Simulation summary

Co2 O5 Rb2 (#66) was studied in r²SCAN+U, where its volume equals 20.1 Å³ per atom.
Within GGA-PBE, Cs2 Li2 Te4 Ti1 (#72) is found to have a volume of 37.1 Å³ per atom.
Within r²SCAN+U, Co1 O3 Sn1 (#148) is found to have a volume of 11.4 Å³ per atom.
Within r²SCAN, trigonal Y₂O₂S is found to have a volume of 16.4 Å³ per atom.
cubic Ca₃AsN was studied in r²SCANh, where its volume equals 21.3 Å³ per atom. Experimentally, Ca3AsN (Pnma) has a volume of 21.45 Å³/atom (diffraction).
Within r²SCAN+U, Ca1 Cr2 O4 (#63) is found to have a volume of 10.3 Å³ per atom. When Ca1 Cr2 O4 (Pmmn) is measured, the volume is 11.79 Å³/atom (diffraction).
Within r²SCAN, F5 Fe1 K2 (#12) is found to have a volume of 14.8 Å³ per atom. Experiment gives F5 Fe1 K2 (C2/m) a volume of 15.10 Å³/atom (296 K, diffraction).
Ca1 Cd2 S3 (#164) was studied in r²SCAN+rVV10, where its volume equals 20.9 Å³ per atom.
Within GGA-PBEsol, Co2 Ni1 S4 (#74) is found to have a volume of 13.8 Å³ per atom.
Eu1 H1 N2 W1 (#123) was studied in r²SCAN, where its volume equals 11.7 Å³ per atom.
Cl1 N1 O6 (#15) was studied in r²SCAN+D4, where its volume equals 12.9 Å³ per atom.
Within r²SCAN+rVV10, K6 Po2 Te1 (#189) is found to have a volume of 41.6 Å³ per atom.
Within r²SCAN, SrAu3In3 (Pmmn) is found to have a volume of 23.5 Å³ per atom.
Within r²SCAN+rVV10, Cl2 O11 Te4 Zr2 (#2) is found to have a volume of 16.8 Å³ per atom. Experiment gives Cl2 O11 Te4 Zr2 (P-1) a volume of 16.95 Å³/atom (100 K, diffraction).
Sc6Zr2Fe (I4/mmm) was studied in GGA-PBEsol, where its volume equals 21.3 Å³ per atom.
Within r²SCAN, LaIr5PbB2 (R-3m) (no spin) is found to have a volume of 15.7 Å³ per atom.
KY5Ag4O10 (P63/mmc) was studied in r²SCAN, where its volume equals 16.4 Å³ per atom.
In2 Pt1 Yb1 (#63) was studied in GGA-PBE, where its volume equals 22.9 Å³ per atom.
YMoBr6 (P321) was studied in r²SCAN+D4, where its volume equals 30.1 Å³ per atom.
Within r²SCAN, Au1 Ir1 La2 (#57) is found to have a volume of 26.1 Å³ per atom.
O2 Te1 (#225) was studied in r²SCAN+D4, where its volume equals 12.6 Å³ per atom. Measurements on O2 Te1 (P41212) find a volume of 14.66 Å³/atom (diffraction).
Br2 Nb1 O1 (#2) was studied in r²SCAN+rVV10, where its volume equals 22.8 Å³ per atom.
Within r²SCAN, Sc3 Si5 (#189) is found to have a volume of 16.7 Å³ per atom.
Cs1 Hg2 Li3 S4 (#156) was studied in r²SCAN+rVV10, where its volume equals 22.1 Å³ per atom.
Ag2 F6 Na1 (#1) was studied in r²SCAN, where its volume equals 15.4 Å³ per atom.
F6 Pt1 Rb2 (#164) was studied in r²SCAN+rVV10, where its volume equals 15.7 Å³ per atom.
Within r²SCAN, As4 Be8 Si1 (#119) is found to have a volume of 14.2 Å³ per atom.
Within r²SCAN, RuPtAl2 (P4/mmm) is found to have a volume of 13.7 Å³ per atom.
WCrB (P-62m) was studied in GGA-PBE, where its volume equals 10.8 Å³ per atom.
ordered Cs₀.₇₅Li₀.₂₅Pb (#63) was studied in r²SCAN, where its volume equals 47.6 Å³ per atom.
KCO2F (Cm) was studied in HSE06, where its volume equals 16.3 Å³ per atom.
Within HSEsol, Al2 Mg1 Se4 (#164) is found to have a volume of 23.1 Å³ per atom.